Simulation summary

hybrid DFT (HSE06) predicts that Li4AgCl5 (R3m) (-1% uniaxial strain along [1-100]) has a calculated direct band gap of 4.210 eV.
In experiments on MgZnO2 (alloy, P63mc), the band gap is 4.5 eV (film). MVS gives MgZnO2 (R-3m) a calculated direct band gap of 3.221 eV.
hybrid DFT (HSE06) predicts that GeSi2 (P-3m1, trigonal) (-3% (0001) biaxial strain) has a calculated direct band gap of 2.230 eV.
hybrid DFT (HSE06) gives Zn3STe2 (Imm2) a calculated direct band gap of 2.071 eV.